We ran r2SCAN on tetragonal RhInSn (space group No. 139) and found that its formation energy from the elements is -0.4 eV per atom.

When cubic HfCu4In (space group No. 216) is calculated with r2SCAN, the V/N is 14 Å^3/atom.

We ran our DFT code (PBEsol) on Si: silicon with 1 C, 1 O and 1 H added, in charge state −1, structure d929dd and found that its relative energy (starting structure = 0) is -1.97 eV.

We ran HSE06 on tetragonal CuGa5Te8 (space group No. 111) and found that its calculated lowest direct bandgap is 1.00 eV.

We ran DD-r2SCANH with spin-orbit coupling on tetragonal BiOI (space group P4/nmm) and found that its bandgap difference (lowest direct − fundamental, DD-r2SCANH) is 0.08 eV.

We ran r2SCAN on LaPtGe (space group Pmmn) and found that its crystal density is 10.32 g/cm^3, its energy above the convex hull of competing phases is 23 meV/atom, its cohesive energy is 5.68 eV per atom and its N(EF) is 0.42 per eV per atom.

We ran an estimate of Eu²⁺'s light (r2SCAN+U ΔSCF and a learned potential's force constants) on alpha-strontium dibromide and found that its estimated Eu²⁺ Stokes shift is 0.12 eV and its estimated FWHM of the Eu²⁺ emission band at 300 K is 132 meV.

When tetragonal RbIrSn4 (space group No. 140) is calculated with PBE, the V/N is 31 Å^3/atom.

When orthorhombic La2PdO2Se2 (space group No. 71) is calculated with optB86b-vdW, the calculated lowest direct bandgap is 0.94 eV.

When three-coordinated O vacancy next to the Sn dopant in HfO2 (Δμ(O) = −4 eV) is calculated with VASP (PBEsol, Makov-Payne), the thermal trap depth (1st electron) is 1.80 eV, the optical trap depth of the first electron is 3.15 eV and the binding energy E_bind is 0.393 eV.

When a (101)-oriented alpha-dysprosium sesquisulfide surface is calculated with r2SCAN, the surface energy σ is 0.6 J/m².

We ran our DFT code (r2SCAN) on WS2:Ta ([Ta] = 10^19 cm⁻³, growth temperature 900 °C, anion share 0) and found that its log10 of the hole concentration in cm⁻³ is 18.40 and its dopant supersaturation is -0.929 eV.

We ran r2SCAN on Lu3Zr7Pt6 (space group Amm2) and found that its V/N is 20 Å^3/atom.

We ran r2SCAN on orthorhombic Ho2Ni2Al (space group No. 71) and found that its crystal density is 8.65 g/cm^3, its energy above the convex hull of competing phases is -10 meV/atom and its N(EF) is 0.56 per eV per atom.

We ran r2SCAN on Al2H3F3 (space group R-3) and found that its crystal density is 2.44 g/cm^3, its energy above the convex hull of competing phases is 23 meV/atom and its cohesive energy is 4.05 eV per atom.

We ran HSE06 on rock salt magnesium monoxide and found that its calculated E_gap is 6.6 eV. When it is measured, the band gap is 8.0 eV (probably optical gap).

We ran r2SCAN on tetragonal Er2Cu4P5 (space group No. 139) and found that its crystal density is 7.17 g/cm^3, its energy above the convex hull of competing phases is 47 meV/atom and its N(EF) is 0.31 per eV per atom.

We ran vdW-DF3-opt2 on rhombohedral La2GeI2 (space group No. 166) and found that its V/N is 37 Å^3/atom. In experiments on La2GeI2 (R-3m), the volume is 37.51 Å³/atom (diffraction).

We ran HSE06 on rhombohedral LiPbF3 (space group No. 160) and found that its calculated E_gap is 5.7 eV.

When Al2O3: α-Al2O3 with 1 Hf, 2 O and 1 H added, and 1 Al removed, in charge state +2, structure aacaf9 is calculated with our DFT code (PBEsol), the relative energy (starting structure = 0) is -1.21 eV.

When NbSe2Cl2 (space group C2/m) is calculated with HSE06+D3, the formation energy from the elements is -1.1 eV per atom.

We ran r2SCAN on rhombohedral sodium hexafluoroniobate(V) (NaNbF6) (space group No. 148) and found that its magnetization M is 0.0 μ_B/atom.

When LaPd (space group Cmcm) is calculated with r2SCAN, the V/N is 26 Å^3/atom.

When SiC: 4H-SiC with 2 Al and 3 C added, and 2 Si removed, in charge state −1, structure 0b7326 is calculated with r2SCAN, the relative energy (starting structure = 0) is -0.57 eV.